First-principles data

hexagonal aluminum phosphate (space group P6₄22, No. 181), -1% biaxial strain in the (0001) plane by PBEsol → volume per atom 14 Å3/atom; vs experimental value: unstrained AlPO4 (P3221): volume = 12.88 Å³/atom (298 K, diffraction)
SrS (space group Pm-3m), at 1.5 GPa by v2-sregTM → hole effective mass mh* harmonically averaged over directions 0.443 m_0
orthorhombic SnCu₂SiP₄ (space group Aem2, No. 39) by PBEsol → volume per atom 19 Å3/atom
trigonal SnZn₂Te₃ (space group P3̄m1, No. 164) by r²SCAN → elastic stiffness constant C33 91.44 GPa, elastic stiffness constant C44 28.04 GPa, νH 0.290, longitudinal wave velocity of the polycrystalline aggregate 3.682 km/s, shear sound speed (polycrystalline) 2.003 km/s, Debye temperature from elastic constants 224.6 K
tetragonal calcium thioaluminate (space group I422, No. 97), +1.6% uniaxial strain along [100] by PBEsol → effective mass of electrons 0.49 m_0
trigonal AlB₂N₂As (space group P3m1, No. 156) by HSE06 (remark: doubtful: it includes the strain energy of another functional's geometry) → enthalpy of formation -0.4 eV atom⁻¹
rhombohedral Co₃CrSc₂ (space group R3̄m, No. 166) by r²SCAN → average DOS within approximately ±0.2 eV of the Fermi level 0.713 states/eV per atom, arithmetic mean of the Voigt and Reuss shear moduli 71.11 GPa, Hill-averaged Young's modulus 187.5 GPa, elastic stiffness constant C11 295.0 GPa, elastic stiffness constant C12 92.80 GPa, elastic stiffness constant C13 114.9 GPa
Mo2Co (space group I4/mcm), -0.75% uniaxial strain along [110] by r²SCAN → average DOS within approximately ±0.2 eV of the Fermi level 1.002 states/eV per atom, energy difference ΔE with respect to the unstrained lattice 0.646 meV atom⁻¹, axial stress under uniaxial loading (tensile positive) -2.075 GPa
rhombohedral CrCoLa₂O₆ (space group R3̄, No. 148) by PBEsol → elastic stiffness constant C44 96.48 GPa, largest local magnetic moment (spin contribution) 2.108 Bohr magnetons, νH 0.313, longitudinal wave velocity of the polycrystalline aggregate 6.576 km/s, shear sound speed (polycrystalline) 3.428 km/s, Debye temperature from elastic constants 512.3 K
cubic MnMg₆O₈ (space group Fm3̄m, No. 225) by HSE06 → magnetic moment per atom 0.2 μB/atom
monoclinic SnRb₂Cl₄ (space group C2/m, No. 12) by PET-OMat-S (machine-learned potential) (remark: doubtful: it relaxed to a cell whose proportions differ from the given one's by over 8%; without LO-TO splitting) → ω_max(Γ) 200 cm^-1
monoclinic IrTi₄Zr (space group C2/m, No. 12), +1.5% biaxial strain in the (001) plane by BEEF-vdW → volume per atom 18 Å3/atom
monoclinic Sn₆Ru₅Co (space group C2/m, No. 12) by PBEsol → enthalpy of formation 0.0 eV atom⁻¹
tetragonal Al₄CuTa₅ (space group P4/mmm, No. 123) by r²SCAN → average DOS within approximately ±0.2 eV of the Fermi level 0.494 states/eV per atom
tetragonal Pb₃Sr₄O₁₀ (space group I4/mmm, No. 139) by SevenNet-0 (machine-learned potential) → lowest optical phonon frequency at Γ (imaginary shown as negative) -101.2 cm^-1
monoclinic Hg₂PdK₂Cl₈ (space group C2/m, No. 12) by r2SCAN+rVV10 → mean bond length between the K site and its 10 nearest neighbours 3.343 angstrom
cubic Cs₂PoI₆ (space group Fm3̄m, No. 225), +3% biaxial strain in the (110) plane by HSE06 → theoretical Eg (direct) 2.527 eV
monoclinic AgRu₅Nb₄ (space group C2/m, No. 12) by PBEsol → average DOS within approximately ±0.2 eV of the Fermi level 0.628 states/eV per atom
orthorhombic Li₅NI₂ (space group Immm, No. 71) by HSE06 (remark: doubtful) → effective mass of electrons 0.32 m_0
TiNi3 (space group Pmmn) by BEEF-vdW → volume per atom 12 Å3/atom; vs experimental value: TiNi3 (P63/mmc): volume = 11.67 Å³/atom (diffraction)
cubic Ni₅CoS₈ (space group F4̄3m, No. 216), +0.8% uniaxial strain along [110] by PBEsol → average DOS within approximately ±0.4 eV of the Fermi level 0.578 states/eV per atom, energy difference ΔE with respect to the unstrained lattice 0.373 meV atom⁻¹, axial stress under uniaxial loading (tensile positive) 1.105 GPa
orthorhombic SnZnP₁₄ (space group Pnma, No. 62), -1.5% uniaxial strain along [010] by r²SCAN → volume per atom 21 Å3/atom
BaAg2SiS3Se (space group P1) by SCAN (remark: doubtful: it includes the strain energy of another functional's geometry) → enthalpy of formation -1.0 eV atom⁻¹
LuCoAl4 (space group Cmcm) by PBEsol → average DOS within approximately ±0.4 eV of the Fermi level 0.380 states/eV per atom